DFT results

AsTe3V3 [P6_3/m, no. 176] (NM calculation) was studied in r2SCAN+rVV10, where its ρ equals 6.73 g/cc, its cohesive energy equals 4.06 eV per atom and its density of states at the Fermi level equals 0.694 per eV per atom.
Within r²SCAN, I5PSr4 [C2/m, no. 12] is found to have a magnetization M of 0.00 μ_B/atom.
C3Mg2Ti5 [R-3m, no. 166] was studied in r²SCAN, where its bulk modulus B0 equals 116 GPa.
scheelite-type barium molybdate(VI) [I4_1/a, no. 88] was studied in HSE, where its theoretical Eg equals 5.59 eV. Measurements on BaMoO4 (I41/a) find an optical gap of 4.43 eV (at an unstated temperature, by optical absorption, on a single crystal).
LiGaSnSe4 [I-4] was studied in r2SCAN+rVV10, where its shear modulus of elasticity equals 16 GPa and its Young's modulus equals 41 GPa.
Within r²SCAN, Rh2Al9 [P21/c] is found to have a theoretical Eg of 0.00 eV.
The (011) surface of Mo4N3 [Imm2, no. 44] was studied in r²SCAN, where its E_surf equals 2.29 J/m².
Li2S3Si [Cmc2_1, no. 36] was studied in diffusion Monte Carlo on cohesion (with LDA's fixed nodes, against r2SCAN), where its change in cohesive energy on going from DFT to diffusion QMC equals 0.04 eV per atom.
GeAs [R3m] was studied in HSE, where its theoretical smallest direct band-gap energy Eg,dir equals 1.16 eV. When GeAs (monoclinic layered, C2/m) is measured, the band gap is 0.8 eV (single crystal, 77 K, scanning tunnelling spectroscopy).
Cu2FeNa3O6 [C2/m, no. 12] was studied in r2SCAN+U, where its theoretical smallest direct band-gap energy Eg,dir equals 0.85 eV.
Within r2SCAN+rVV10, CCl2N2Sr2 [C2/m, no. 12] is found to have a bulk modulus B0 of 49 GPa.
Nb3Sb2Te5 [I-43m, no. 217] was studied in r2SCAN+D4, where its shear modulus of elasticity equals 72 GPa and its Young's modulus equals 175 GPa.
Within r2SCAN with spin-orbit coupling in second variation, Fe2GaMn [Immm, no. 71] is found to have a r2SCAN m_orb at the site with the largest local moment of 0.004 μ_B.
Within r²SCAN, Cr2O6Pd [Pnnm, no. 58] is found to have an enthalpy of formation of -1.57 eV per atom.
B2Cu2S3Se [C2, no. 5] was studied in HSE, where its theoretical smallest direct band-gap energy Eg,dir equals 2.57 eV.
F6NiPb [R-3, no. 148] was studied in r²SCAN, where its ρ equals 5.90 g/cc, its energy above the convex hull of competing phases equals -30 meV/atom and its cohesive energy equals 3.76 eV per atom.
The (10-10) surface of GeNTi2 [P6_3/mmc, no. 194] was studied in r²SCAN, where its E_surf equals 1.47 J/m².
Within r²SCAN, the (105) surface of Mg5SSe4 [Immm, no. 71] is found to have an E_surf of 0.40 J/m².
Within r²SCAN, Al5Co6Mn [Cmmm, no. 65] is found to have a max. atomic moment of 3.20 μ_B, a μ0M of 0.00 T, a magnitude of the spin polarisation P at the Fermi energy of 0.00 % and an energy of the lowest non-ferromagnetic order relative to the ferromagnetic state of -10 meV per magnetic atom.
Within r2SCAN+rVV10, AgIn3P2Te2 [P-4m2, no. 115] is found to have a ρ of 5.47 g/cc, an energy above the convex hull of competing phases of 25 meV/atom and a cohesive energy of 3.22 eV per atom.
Within r2SCAN+rVV10, the (100) surface of HfS4Sr2 [Pbca, no. 61] is found to have an E_surf of 0.67 J/m².
Within r²SCAN, the (102) surface of Fe3NiP2 [Pmc21] is found to have an E_surf of 1.51 J/m².
wolframite-type nickel(II) molybdate [P2/c, no. 13] was studied in the RPA on the spins' coupling (on r2SCAN+U's orbitals), where its energy of antiparallel relative to parallel spins in the random phase approximation equals -10 meV per magnetic atom.
half-Heusler RhSnTa was studied in evGW0 from r2SCAN, where its evGW0 direct band gap equals 1.86 eV.
Within r²SCAN, Cu8Mn [I4/mmm, no. 139] is found to have a bulk modulus B0 of 151 GPa.
Within r²SCAN, the (310) surface of CaMn3O12Ti4 [Im-3, no. 204] (remark: may be polar) is found to have an E_surf of 1.40 J/m².
Within HSE, BiBrPbSe2 [C2/m, no. 12] is found to have a theoretical smallest direct band-gap energy Eg,dir of 1.72 eV, a ρ of 6.68 g/cc and an energy above the convex hull of competing phases of 19 meV/atom.
AsBr3Hg3 [Pnma, no. 62] was studied in r2SCAN+rVV10, where its V/N equals 28.9 Å³/atom.
CdCu9K2O26V6 [Pm, no. 6] was studied in r2SCAN+U, where its conduction-band-edge exchange splitting ΔEex equals 0.09 eV.
NaCl-type magnesium telluride was studied in r²SCAN, where its enthalpy of formation equals -0.99 eV per atom. As measured, MgTe (wurtzite (B4), P63mc) has a formation enthalpy of -208 kJ/mol (298 K).
KNbWO6 [Ima2] was studied in r2SCAN+rVV10, where its V/N equals 15.6 Å³/atom.
Ba2CdO6Ru [Fm-3m, no. 225] was studied in r²SCAN, where its shear modulus of elasticity equals 52 GPa and its Young's modulus equals 139 GPa.